Computed values

CaRh2B2 [Fddd] / DFT-HSE06 / calculated energy gap 0.00 eV
PbMn2Br6 [C2/m] / HISS / calculated energy gap 3.95 eV
YAgS2, slab model of the (001) surface, about 12 Å thick (on the ordered crystal's own axes), with Se for the outermost S / DFT-r2SCAN / calculated energy gap 2.13 eV
Zr4CoAg [P4/mcc] / HISS / calculated energy gap 0.00 eV
Y2Pt(001) surface [Pnma], 8.7 Å film / DFT-r2SCAN / calculated energy gap 0.00 eV
SnP2O6F2 [P-3] / DFT (LDA) / calculated energy gap 4.55 eV
Mg2B [C2/m] / HSE12s / calculated energy gap 0.00 eV
Fe2Ir(100) surface [C2/m], 4.2 Å film / PBEsol+DMFT / calculated energy gap 0.00 eV
MgNi2Te3 [P6_322] / PBEsol+DMFT / calculated energy gap 0.00 eV
SnSiBi2Te6 [P31m] / rev-vdW-DF2 / calculated energy gap 0.17 eV
Mg5Au6Ga [Immm], (001) surface, 6.9 Å film / MVS / calculated energy gap 0.00 eV
Ba3Au [Cmcm] / r2SCAN+rVV10 / calculated energy gap 0.00 eV
ScNiCu(110) surface [I4mm], 11.3 Å film / DFT-PBEsol / calculated energy gap 0.00 eV
MgLuNO [P4/mmm] / DFT-r2SCAN / calculated energy gap 1.29 eV
Pt5PdCu6 [P2/m], (001) surface, 6.5 Å film / DFT-r2SCAN / calculated energy gap 0.00 eV
AuPd2InSn2 [P-3m1], (11-20) surface, 4.6 Å film / DFT-r2SCAN / calculated energy gap 0.00 eV
Y2CuGa [P4/mmm] / DFT-HSE06 / calculated energy gap 0.00 eV
Cs2SrZn2S4(010) surface [C2/m], 8.1 Å film / DFT-HSE06 / calculated energy gap 2.53 eV
Sc3Sb2S(11-20) surface [P-3m1], 7.8 Å film / HSEsol+SOC / calculated energy gap 0.00 eV
ordered Cs0.2Rb0.8F(010) surface [C2/m], 6.0 Å film / DFT-HSE06 / calculated energy gap 5.59 eV
MgCdHg3S5 [R3m], (11-20) surface, 6.2 Å film / DFT-r2SCAN / calculated energy gap 1.68 eV
BaIn2Te4(101) surface [P4/nbm], 8.1 Å film / vdW-DF3-opt2 / calculated energy gap 1.13 eV
PtSe2 [R-3m], sheet, 2 layers / DFT-HSE06 / calculated energy gap 1.38 eV [measured: PtSe2 (1T, P-3m1): optical gap 0.75 eV (few layers, 2 layers, 300 K, spectroscopic ellipsometry)]
In2Se(0001) surface [P-3m1], 11.1 Å film / DFT-HSE06 / calculated energy gap 0.00 eV
AuSb(110) surface [Fm-3m], 6.0 Å film / DFT-r2SCAN / calculated energy gap 0.00 eV
Mg6RhAg(100) surface [I4/mmm], 6.8 Å film / sX-LDA / calculated energy gap 0.00 eV
HfTi4MoSi4 [P4/m] / mBEEF / calculated energy gap 0.00 eV
ZrAg2 [I4/mmm] / HSEsol / calculated energy gap 0.00 eV
Sn4BiTe5 [I4/m], (110) surface, 21.1 Å film / optB86b-vdW / calculated energy gap 0.00 eV
ordered NiSe0.5S1.5 [P-3m1], atomically thin sheet, 1 layer / MS1 / calculated energy gap 0.53 eV
Ga2V2O7(110) surface [C2/m], 4.9 Å film / DFT-r2SCAN (remark: doubtful: the gap is so narrow that the bands may be crossed or inverted) / calculated energy gap 0.06 eV
AgClBr2 [C2/m] / HISS+SOC / calculated energy gap 1.71 eV